Computed values

zinc-blende GaN (F-43m) (+0.8% uniaxial strain along [110]) was studied in HSE, where its density equals 6.090 g/cm³, its mean distance to the nearest neighbour equals 1.948 Å, its shortest distance from N to its first shell of neighbours equals 1.948 Å, its longest distance from N to its first shell of neighbours equals 1.952 Å and its mean transverse strain equals -0.196 %. Experiment gives unstrained GaN (zincblende, F-43m) a density of 6.095 g/cm³.
Ge₇S₅Se₂ (No. 12) was studied in GGA-PBEsol, where its density equals 4.972 g/cm³, its mean distance to the nearest neighbour equals 2.675 Å, its lattice constant b equals 3.823 Å, its lattice constant c equals 9.361 Å, its β of the conventional cell equals 112.1 ° and its mean distance from the Ge site to its 6 nearest neighbours equals 2.702 Å.
Within r²SCAN, LiTiSe2 (R-3m) is found to have a density of 4.678 g/cm³, a mean distance to the nearest neighbour of 2.641 Å, a lattice constant a of 3.694 Å, a lattice constant c of 19.17 Å and a mean distance from the Ti site to its 6 nearest neighbours of 2.617 Å.
Mg₅ZnSTe₅ (No. 156) was studied in r²SCAN, where its density equals 3.836 g/cm³, its mean distance to the nearest neighbour equals 2.669 Å, its lattice constant a equals 4.434 Å, its lattice constant c equals 21.79 Å and its mean distance from the Mg site to its 4 nearest neighbours equals 2.729 Å.
Within HSE, ordered Mg₀.₂Cd₀.₄Hg₀.₄S (No. 160) is found to have a density of 5.350 g/cm³, a mean distance to the nearest neighbour of 2.524 Å, a lattice constant a of 4.149 Å, a lattice constant c of 50.63 Å and a mean distance from the S site to its 4 nearest neighbours of 2.539 Å.
HfTaSnTe₆ (No. 156) was studied in r2SCAN+D3(BJ), where its density equals 7.601 g/cm³, its mean distance to the nearest neighbour equals 2.870 Å, its lattice constant a equals 3.930 Å, its lattice constant c equals 20.31 Å and its mean distance from the Te site to its 3 nearest neighbours equals 2.870 Å.
Within r²SCAN, Hf4Co2Cu (R-3m) is found to have a density of 12.32 g/cm³, a lattice constant a of 4.431 Å and a mean distance from the Hf site to its first shell of neighbours of 2.915 Å.
TmAgTe₂ (No. 166) was studied in GGA-PBEsol, where its density equals 8.094 g/cm³, its mean distance to the nearest neighbour equals 2.994 Å, its lattice constant a equals 4.360 Å, its lattice constant c equals 19.89 Å and its mean distance from the Ag site to its 6 nearest neighbours equals 2.974 Å. When TmAgTe2 (trigonal, CuScS2 type, P3m1) is measured, the density is 7.93 g/cm³ (X-ray).
BaAg₂AlS₄ (No. 121) was studied in r²SCAN, where its density equals 4.603 g/cm³, its mean distance to the nearest neighbour equals 2.454 Å, its lattice constant a equals 6.803 Å, its lattice constant c equals 7.923 Å and its mean distance from the S site to its 3 nearest neighbours equals 2.462 Å.
CuSnBi (No. 215) was studied in r²SCAN, where its density equals 8.916 g/cm³, its mean distance to the nearest neighbour equals 2.815 Å, its lattice constant a equals 6.630 Å and its mean distance from the Cu site to its 8 nearest neighbours equals 2.874 Å.
Au₂CdGeSe₃Te (No. 8) was studied in r²SCAN, where its density equals 7.199 g/cm³, its mean distance to the nearest neighbour equals 2.493 Å, its lattice constant a equals 8.660 Å, its lattice constant b equals 8.445 Å, its lattice constant c equals 7.301 Å and its β of the conventional cell equals 125.4 °.
PtCoNi2B4 (Pm) was studied in GGA-PBEsol, where its density equals 10.11 g/cm³, its mean distance to the nearest neighbour equals 1.962 Å, its lattice constant a equals 3.949 Å, its lattice constant b equals 3.033 Å, its lattice constant c equals 5.687 Å and its β of the conventional cell equals 90.55 °.
Within r2SCAN+D3(BJ), C₈H₄I₂O₂ (No. 15) is found to have a density of 2.729 g/cm³, a mean distance to the nearest neighbour of 1.307 Å, a lattice constant a of 17.91 Å, a lattice constant b of 4.156 Å, a lattice constant c of 13.88 Å and a β of the conventional cell of 114.6 °.
Within GGA-PBEsol, MnCu₄Al₅ (No. 123) is found to have a density of 5.789 g/cm³, a mean distance to the nearest neighbour of 2.529 Å, a lattice constant a of 2.973 Å, a lattice constant c of 14.41 Å and a mean distance from the Cu site to its 8 nearest neighbours of 2.564 Å.
MnBGe (No. 11) was studied in r²SCAN, where its density equals 7.209 g/cm³, its mean distance to the nearest neighbour equals 2.021 Å, its lattice constant a equals 4.196 Å, its lattice constant b equals 2.948 Å, its lattice constant c equals 5.240 Å and its β of the conventional cell equals 100.4 °.
Within HSE, ordered PbHg₀.₅Zn₀.₅S₂ (No. 160) is found to have a density of 5.897 g/cm³, a mean distance to the nearest neighbour of 2.592 Å, a lattice constant a of 4.087 Å, a lattice constant c of 47.22 Å and a mean distance from the Pb site to its 4 nearest neighbours of 2.864 Å.
Within GGA-PBEsol, NiCo₆Ge (No. 187) is found to have a density of 9.445 g/cm³, a mean distance to the nearest neighbour of 2.455 Å, a lattice constant a of 4.956 Å, a lattice constant c of 4.008 Å and a mean distance from the Ni site to its 12 nearest neighbours of 2.468 Å.
chalcopyrite LGSe was studied in HSE, where its density equals 4.165 g/cm³, its mean distance to the nearest neighbour equals 2.449 Å, its lattice constant a equals 5.866 Å, its lattice constant c equals 10.87 Å and its mean distance from the Ga site to its 4 nearest neighbours equals 2.416 Å. In the lab, it shows a = 5.863, c = 10.732 Å (single crystal, 296 K, single-crystal X-ray diffraction). In the lab, LiGaSe2 (Pna21) shows a density of 4.24 g/cm³ (single crystal, calculated from X-ray cell).
CoRhBr6 (R-3) was studied in r²SCAN, where its density equals 5.444 g/cm³, its mean distance to the nearest neighbour equals 2.504 Å, its lattice constant a equals 6.338 Å, its lattice constant c equals 16.87 Å and its mean distance from the Br site to its 2 nearest neighbours equals 2.526 Å.
Within r²SCAN, L12 NbCo3 (Pm-3m) (-0.8% uniaxial strain along [001]) is found to have a density of 9.620 g/cm³, a mean distance to the nearest neighbour of 2.539 Å, a shortest distance from Nb to its first shell of neighbours of 2.539 Å, a longest distance from Nb to its first shell of neighbours of 2.553 Å and a mean transverse strain of 0.262 %.
Within r²SCAN, La₃AsOS₂ (No. 12) is found to have a density of 5.369 g/cm³, a mean distance to the nearest neighbour of 2.696 Å, a lattice constant a of 20.28 Å, a lattice constant b of 4.215 Å, a lattice constant c of 8.486 Å and a β of the conventional cell of 102.8 °.
Within r²SCAN, RhGa (No. 198) (+2% equibiaxial strain in (001)) is found to have a density of 9.998 g/cm³, a mean distance to the nearest neighbour of 2.510 Å, a shortest distance from Ga to its first shell of neighbours of 2.510 Å, a longest distance from Ga to its first shell of neighbours of 3.044 Å and a strain normal to the (001) plane of -1.862 %.
TaTiCo₃Cu (No. 160) was studied in r²SCAN (remark: doubtful: the cells may be in different spin or electronic states, so their differences needn't come from the stated change), where its density equals 10.51 g/cm³, its mean distance to the nearest neighbour equals 2.462 Å, its lattice constant a equals 4.762 Å, its lattice constant c equals 11.33 Å and its mean distance from the Ti site to its 16 nearest neighbours equals 2.796 Å.
Within r2SCAN+D3(BJ), SnI4 (I-42m) is found to have a density of 4.494 g/cm³, a mean distance to the nearest neighbour of 2.685 Å, a lattice constant a of 6.209 Å, a lattice constant c of 12.01 Å and a mean distance from the Sn site to its 4 nearest neighbours of 2.685 Å. Experiment gives SnI4 (cubic, Pa-3) a density of 4.5 g/cm³.